First-principles data

We ran HSE06 on CsHO in Cmc2₁ (+3% biaxial strain in the (001) plane, other dimensions held) (remark: doubtful: the cell isn't fully relaxed) and found that its lowest Γ-point phonon frequency excluding acoustic modes (imaginary reported as negative) is 39.72 cm⁻¹.
We ran WC on MgTiPtCu in F-43m and found that its DOS within ~0.2 eV of EF is 0.809 states/eV per atom and its mean magnitude of the group velocity on the Fermi surface is 3.102 10⁵ m/s.
When MgCu2PbTe4 in I-42m is calculated with PBEsol, the cell volume per atom is 30.1 Å³/atom.
When RhPt5 in C2/m (+3.6% uniaxial strain along [100]) is calculated with r2SCAN, the DOS within ~0.2 eV of EF is 1.803 states/eV per atom, the strain energy per atom is 10.42 meV atom⁻¹ and the uniaxial stress (+ tensile, − compressive) is 5.968 GPa.
We ran PET-OMat-S (machine-learned potential) on Zn2SnPbSb4 in I-4 (remark: without LO-TO splitting) and found that its ω_max(Γ) is 186 cm⁻¹.
As measured, unstrained Mn3Ge (D0_22, I4/mmm) has a saturation moment per atom of 0.23 μB (298 K, composition Mn3.4Ge). When hexagonal Mn₃Ge (+0.8% biaxial strain in the (0001) plane) is calculated with r2SCAN+rVV10, the magnetic moment per atom is 2.65 Bohr magnetons per atom.
We ran HSE06+D3(BJ) on MgSiO₃ in Pmma (remark: doubtful: it includes the strain energy of another functional's geometry) and found that its energy difference ΔE with respect to the Cmcm phase is -68.30 meV atom⁻¹.
We ran HSE06 on Pd₂Co₂Sr₃BaN₂ in Fmmm (-0.5% biaxial strain in the (010) plane) and found that its DOS within ~0.2 eV of EF is 0.320 states/eV per atom, its strain energy per atom is 0.662 meV atom⁻¹ and its average in-plane stress (tensile positive) is -1.021 GPa.
We ran LAK on AlY₃N in Pm3̄m and found that its DOS within ~0.2 eV of EF is 0.401 states/eV per atom.
When Ru₄TaTi₃ in P4/mmm is calculated with PBEsol (remark: without LO-TO splitting), the ω_max(Γ) is 350 cm⁻¹.
We ran PBEsol on Sc₂Zn₃O₆ in R3m (remark: without LO-TO splitting) and found that its ω_max(Γ) is 695 cm⁻¹.
When ordered AlAs₀.₂Sb₀.₈ in R3m is calculated with PET-OMAD-S (machine-learned potential), the lowest Γ-point phonon frequency excluding acoustic modes (imaginary reported as negative) is 38.49 cm⁻¹.
We ran CHGNet 0.3.0 (machine-learned potential) on AlBNP in Pmm2 (remark: doubtful: it relaxed to a cell whose proportions differ from the given one's by over 8%) and found that its cell volume per atom is 11.9 Å³/atom.
When RuWTa₂ in F4̄3m is calculated with PBEsol, the cell volume per atom is 15.9 Å³/atom.
Experiment gives HfO2 (P21/c) a highest zone-centre phonon of 773 cm⁻¹ (Raman scattering). When anatase HfO2 in I41/amd is calculated with r2SCAN (remark: without LO-TO splitting), the ω_max(Γ) is 666 cm⁻¹.
We ran rMS-RPBEl on SnAu₂Zn in Pm and found that its DOS within ~0.2 eV of EF is 0.313 states/eV per atom and its mean magnitude of the group velocity on the Fermi surface is 9.073 10⁵ m/s.
We ran PBEsol on Au₃Pd₅Pt₄ in Cm and found that its cell volume per atom is 15.3 Å³/atom.
We ran PET-MAD-S 1.6 (machine-learned potential) on Zr₂Sc₂SiGe₃As₄ in Fmm2 and found that its cell volume per atom is 19.0 Å³/atom.
We ran PBEsol+SOC on HgRuSr₂O₆ in C2/m and found that its DOS within ~0.2 eV of EF is 0.462 states/eV per atom, its maximum atom-resolved spin moment is 1.232 μ_B and its largest absolute orbital contribution to an atom's magnetic moment is 0.079 μ_B.
When InAuNiPd in Pmmm (-3% biaxial strain in the (001) plane) is calculated with r2SCAN (remark: doubtful), the mean magnitude of the group velocity on the Fermi surface is 4.537 10⁵ m/s.
When HgZn3Te4 in R3m is calculated with LDA (remark: without LO-TO splitting), the ω_max(Γ) is 200 cm⁻¹.
We ran MACE-MPA-0 (machine-learned potential) on CoRuBaAs₂ in I4̄m2 and found that its lowest Γ-point phonon frequency excluding acoustic modes (imaginary reported as negative) is 79.90 cm⁻¹.
When LiICl₂ in P6₃/mmc is calculated with PBEsol (remark: doubtful: the cell is unstable against strain in DFT), the elastic stiffness constant C11 is 26.63 GPa, the elastic stiffness constant C12 is 10.16 GPa, the elastic stiffness constant C13 is 13.17 GPa, the elastic stiffness constant C33 is 99.03 GPa and the elastic stiffness constant C44 is -5.67 GPa.
When Pd₅Zr in Cmmm is calculated with PBEsol, the DOS within ~0.2 eV of EF is 0.431 states/eV per atom, the Voigt–Reuss–Hill shear modulus is 76.55 GPa, the Hill Young's modulus EH is 202.9 GPa, the νH is 0.326, the polycrystalline longitudinal sound velocity is 5.128 km/s and the polycrystalline transverse sound velocity is 2.608 km/s.